Calculated properties

Task: estimate the r2SCAN meta-GGA result for the Au2BMg3Pt3(1 0 -1) surface (space group C2/m, #12).
Answer: workfunction 4.40 eV

Task: estimate the r2SCAN meta-GGA result for the Ga3PtRu2(1 0 0) surface (space group Cmmm, #65).
Answer: workfunction 4.85 eV

Task: estimate the r2SCAN meta-GGA result for the Cu2Er5Pd2(0 0 1) surface (space group I4/mmm, #139).
Answer: workfunction 3.36 eV

Q: What does r2SCAN meta-GGA give for the HfN3V2(0 0 1) surface (space group Immm, #71)?
A: The workfunction is 2.91 eV.

Q: What does r2SCAN meta-GGA give for the OTi3(6 0 1) surface (space group Pmma, #51)?
A: The workfunction is 4.28 eV.

Task: estimate the r2SCAN meta-GGA result for the MoN3Nb(0 0 1) surface (space group Cmcm, #63).
Answer: workfunction 4.29 eV

Task: estimate the r2SCAN meta-GGA result for the dhcp La(20-23) surface (space group P63/mmc, #194).
Answer: workfunction 2.93 eV
In experiments on La (P63/mmc), the work function is 3.5 eV (photoelectric measurement).

Q: What does DFT (PBEsol) give for the (0001) surface of Zr2Ta3C4Bi2 (space group P-3m1)?
A: The workfunction is 4.04 eV.